First-principles data

We ran PET-OMat-S (machine-learned potential) on tetragonal CoNiSi2Ge2 (P4mm, no. 99) (superlattice period 1 + 1) and found that its average volume per atom is 14 Å³ per atom.
When tetragonal SnSi2 (I4_1/amd, no. 141) is calculated with GGA-PBEsol, the compression modulus is 70 GPa.
We ran GGA-PBE on InAlPSb (P3m1) (remark: doubtful: the gap is so narrow that the bands may be crossed or inverted) and found that its calculated bandgap is 0.1 eV.
We ran HSE on a sheet of Al2SeS and found that its electron affinity is 3.8 eV.
When a 2D form of BiSbSe3 (bilayer, parallel stacking, Se above subsurface Se) is calculated with r2SCAN+D3(BJ), the a-axis lattice constant is 4.077 Å, the mean nearest-neighbour distance is 2.855 Å, the thickness between the outermost atoms is 16.64 Å and the centre-to-centre interlayer spacing is 9.717 Å.
When rhombohedral K2SeBr3Cl3 (R-3m, no. 166) (superlattice period 2 + 2) is calculated with r²SCAN (remark: doubtful), the hole eff. mass (directional harmonic avg.) is 1.521 m_0.
We ran GGA-PBE on wurtzite AlN and found that its hole eff. mass (directional harmonic avg.) is 0.658 m_0.
We ran SCAN on Mn2CuCoGe2 (P-6m2) and found that its net spin moment is 1.3 μB/atom.
When CrMoN2 (P3m1) (2 + 2 superlattice) is calculated with SevenNet-0 (machine-learned potential), the formation energy per atom is -0.4 eV atom⁻¹.
We ran PBE+D3(BJ) on a 2D form of GeScSbSe4 (bilayer, 0° twist, Se atop Se) (remark: doubtful) and found that its electron affinity is 4.9 eV.
We ran MACE-MPA-0 (machine-learned potential) on AlGaSb2 (P3m1) (1 + 1 superlattice) and found that its average volume per atom is 30 Å³ per atom.
We ran HSE06@PBE on Cs2Cd2Br3Cl3 (R-3m) (1 + 1 superlattice) and found that its calculated bandgap is 2.1 eV.
When orthorhombic Zr2MoWGe4Si4 (Pmc2_1, no. 26) (superlattice period 2 + 2) is calculated with GGA-PBE, the average volume per atom is 16 Å³ per atom.
We ran GGA-PBEsol on monoclinic TiPtSiGe (P2_1, no. 4) (superlattice period 2 + 2) and found that its average volume per atom is 16 Å³ per atom.
We ran GGA-PBEsol on hexagonal Ni2SnBi (P-6m2, no. 187) (superlattice period 1 + 1) and found that its average volume per atom is 18 Å³ per atom.
We ran LDA on a 2D form of WSe2 (double layer, 180° relative rotation, Se facing a hollow of the other layer) and found that its electron affinity is 3.9 eV.
We ran HSE06@PBE on a sheet of WSeTe (two layers, parallel, Se over Te) (remark: doubtful) and found that its electron affinity is 2.9 eV.
We ran LDA on monoclinic NiPdGeSi (Pm, no. 6) (superlattice period 2 + 2) and found that its mean density of states in a window of roughly ±0.4 eV centred on E_F is 0.313 states/eV per atom.
When monoclinic Hf2S2TeSe (P2/m, no. 10) (superlattice period 2 + 2) is calculated with r2SCAN+rVV10 (remark: doubtful: it includes the strain energy of another functional's geometry), the formation energy per atom is -1.6 eV atom⁻¹.
We ran GGA-PBEsol on orthorhombic CsSnClIBr (Pmmm, no. 47) (superlattice period 2 + 2) and found that its formation energy per atom is -1.3 eV atom⁻¹.
We ran LAK on orthorhombic ordered TiSe0.5S0.5 (Pmc2_1, no. 26) (superlattice period 1 + 1) (remark: doubtful: the average over energy may be far from the value at the Fermi level itself, and can even change the other way) and found that its mean density of states in a window of roughly ±0.4 eV centred on E_F is 0.504 states/eV per atom.
We ran HSE on a 2D form of Cr2Se2Te (bilayer, parallel stacking, Te above subsurface Se) and found that its max. atomic spin moment m_s is 3.351 Bohr magnetons.
We ran rev-vdW-DF2 on a sheet of PbSb2Te4 and found that its electron affinity is 4.5 eV.
We ran GGA-PBEsol on orthorhombic SnPbGeSi (Pmm2, no. 25) (superlattice period 1 + 1) and found that its mean density of states in a window of roughly ±0.4 eV centred on E_F is 0.094 states/eV per atom.
When orthorhombic InGaPAs (Pmm2, no. 25) (superlattice period 3 + 3) is calculated with PET-OMAD-S (machine-learned potential), the G_VRH is 32.62 GPa, the isotropic Young's modulus in the Voigt–Reuss–Hill (VRH) scheme is 83.70 GPa, the Poisson's ratio (Hill) is 0.283, the Vickers hardness H_V from an empirical formula is 4.926 GPa, the isotropic aggregate V_P is 4.631 km s⁻¹ and the polycrystalline transverse sound velocity is 2.548 km s⁻¹.
When monoclinic CuCoNiGe2 (Pm, no. 6) (superlattice period 2 + 2) is calculated with SevenNet-l3i5 (machine-learned potential), the G_VRH is 49.86 GPa, the isotropic Young's modulus in the Voigt–Reuss–Hill (VRH) scheme is 134.9 GPa, the highest zone-center phonon frequency of the computed cell is 292.2 cm^-1, the Poisson's ratio (Hill) is 0.353, the isotropic aggregate V_P is 5.125 km s⁻¹ and the polycrystalline transverse sound velocity is 2.445 km s⁻¹.
When LaCeCu2Sn2 (P-3m1) (1 + 1 superlattice) is calculated with SevenNet-0 (machine-learned potential), the G_VRH is 20.95 GPa, the isotropic Young's modulus in the Voigt–Reuss–Hill (VRH) scheme is 56.35 GPa and the highest zone-center phonon frequency of the computed cell is 159.3 cm^-1.
We ran GGA-PBEsol on vacancy-ordered double perovskite Cs2SnCl6 (Fm-3m, no. 225) and found that its D_calc is 3.584 g cm⁻³, its mean nearest-neighbour distance is 2.720 Å, its a-axis lattice constant is 10.34 Å and its mean Cs–neighbor distance (12 nearest neighbors) is 3.660 Å. In the lab, it shows a = 10.355 Å (powder, diffraction).
We ran GGA-PBEsol on orthorhombic TaWCN (Pmm2, no. 25) and found that its average volume per atom is 10 Å³ per atom.
We ran LDA on a 2D form of BiSbSe2Te (remark: doubtful: it includes the strain energy of another functional's geometry) and found that its formation energy per atom is -0.2 eV atom⁻¹.
When a sheet of Y2Te2Se is calculated with LDA, the calculated minimum direct energy gap is 1.391 eV.
When trigonal AuCu2 (P-3m1, no. 164) is calculated with GGA-PBEsol, the average volume per atom is 14 Å³ per atom.